Calculated properties

[HSE06] Ca4AsSeSCl [I-4m2, No. 119], +0.5% uniaxial strain along [100]: theoretical band gap = 2.25 eV
[HSE06] LiRbCl2 [P4/nmm, No. 129], +2.4% uniaxial strain along [001]: theoretical band gap = 5.97 eV
[HSE06] Ga4PSb3 [R3m, No. 160]: theoretical band gap = 0.00 eV
[HSE12] Ru2MoW [Cmmm, No. 65], on the lattice of WMoPt2: theoretical band gap = 0.00 eV
[TM] CuCdOS [P4/nmm, No. 129], +0.75% biaxial strain in the (100) plane: theoretical band gap = 0.00 eV
[HSE03] Ag2GeS3 [Cc, No. 9], -0.5% biaxial strain in the (010) plane: theoretical band gap = 1.43 eV [observed: unstrained Ag2GeS3 (Cmc21): band gap = 1.98 eV (optical absorption edge)]
[LDA] PbSr3Se4 [P4/mmm, No. 123], +1% biaxial strain in the (001) plane: theoretical band gap = 1.22 eV
[ωB97X] β-GaSe [P63/mmc], started as P63/mmc: theoretical band gap = 6.05 eV [observed: band gap = 2.0 eV]
[GW (G0W0 from HSE06)] HfZnN2 [I-42d, No. 122], +0.8% biaxial strain in the (001) plane: theoretical band gap = 3.42 eV
[r2SCAN] SiGe [P-3m1, No. 164]: theoretical band gap = 0.39 eV [observed: Si0.5Ge0.5 (alloy, amorphous): optical gap = 1.45 eV (film, hydrogenated a-Si,Ge:H, about 50 at.% Ge, glow discharge, Tauc plot)]
[HSE06] La3YTe4F4 [P2/m]: theoretical band gap = 1.28 eV
[MGGAC] AlIn3As4 [P3m1, No. 156], +1.5% biaxial strain in the (0001) plane, other dimensions held: theoretical band gap = 1.36 eV